| formula | space group | method | remark | enthalpy of formation [eV/atom] | experiment |
|---|---|---|---|---|---|
| VMoSi2 | Pmm2 | DFT-HSE06 | doubtful: it includes the strain energy of another functional's geometry | -0.29 | - |
| Cd₂SiTe₄ | I4̄2m, No. 121 | DFT-PBEsol | - | -0.22 | - |
| NaTlSe₂S | Cm, No. 8 | DFT-HSE06 | - | -0.46 | - |
| Sc3NiAl3Si2 | P-62m | DFT-r2SCAN | - | -0.78 | - |
| Cu₂HgSiSe₄ | I4̄2m, No. 121 | GAM | - | -0.17 | - |
| ordered Al₀.₂₅Ga₀.₇₅Te | Pm3̄m, No. 221 | DFT-HSE06 | - | -0.24 | - |
| LaZn₂Ge₂ | C2/m, No. 12 | rVV10 | doubtful: it includes the strain energy of another functional's geometry | -0.41 | - |
| C16 Zr2Ni | I4/mcm | DFT-HSE06 | - | -0.28 | formation enthalpy = -93.61 kJ/mol, or -0.3234 eV/atom (298 K, direct synthesis calorimetry) |
| CsYSe₂ | P3̄m1, No. 164 | DFT-r2SCAN | - | -2.00 | - |
| Hf6MoWCo4 | I4/mmm | AM05 | doubtful: it includes the strain energy of another functional's geometry | -0.25 | - |
| BaRh2Sn | R-3m | SCAN+rVV10 | - | -0.49 | - |
| BaAgGa₃ | I4̄m2, No. 119 | DFT-HSE06 | - | -0.40 | - |
| KCu3O2 | P-3m1 | MACE-MPA-0 (machine-learned potential) | - | -0.79 | - |
| La3LuAu4O4 | I4mm | DFT-PBEsol | - | -2.19 | - |
| GaB₃AsBi₃ | Cm, No. 8 | DFT (LDA) | doubtful: it includes the strain energy of another functional's geometry | 0.55 | - |
| Nb₃SnS₈ | P3̄m1, No. 164 | r2SCAN+D3(BJ) | - | -1.02 | - |
| Au₃Zn | I4/mmm, No. 139 | r2SCAN+SOC | - | -0.13 | - |
| SiN | Pnnm | RPA@r2SCAN | - | -0.91 | - |
| PtPdAgGa | P4mm, No. 99 | DFT-r2SCAN | - | -0.45 | - |
| CuPb₂P₃ | Imm2, No. 44 | vdW-DF2 | - | 0.10 | - |
| KBa2TaO5 | Immm | DFT-r2SCAN | - | -2.91 | - |
| Zr3NbC2N2 | P-6m2 | DFT (LDA) | - | -1.39 | - |
| PbCd₃TeSSe₂ | Cm, No. 8 | MS2 | doubtful: it includes the strain energy of another functional's geometry | -0.45 | - |
| ordered In₀.₅Ga₀.₅S₀.₅Te₀.₂₅Se₀.₂₅ | Pm, No. 6 | PBEsol+D3(BJ) | doubtful: it includes the strain energy of another functional's geometry | -0.47 | - |
| ordered Mg₀.₅Zn₀.₅Se | Pmc2₁, No. 26 | MS0 | doubtful: it includes the strain energy of another functional's geometry | -1.03 | - |
| Mn₅Pb | Cmmm, No. 65 | optB86b-vdW | doubtful: it includes the strain energy of another functional's geometry | 0.28 | - |
| sodium zinc antimonide (NaZnSb) | F4̄3m, No. 216 | MACE-MPA-0 (machine-learned potential) | - | -0.18 | - |
| Mo₄Cu₃Pt | Fmm2, No. 42 | rev-vdW-DF2 | doubtful: it includes the strain energy of another functional's geometry | 0.08 | - |
| TiAl3-type TaPt₃ | - | DFT-HSE06 | - | -0.88 | - |
| BaSr3Bi2O | Immm | MACE-MPA-0 (machine-learned potential) | - | -1.45 | - |
| Sc4InN5 | I4/m | DFT-r2SCAN | - | -1.72 | - |
| Ti₂WAl₃ | P3̄m1, No. 164 | mBEEF | - | -0.25 | - |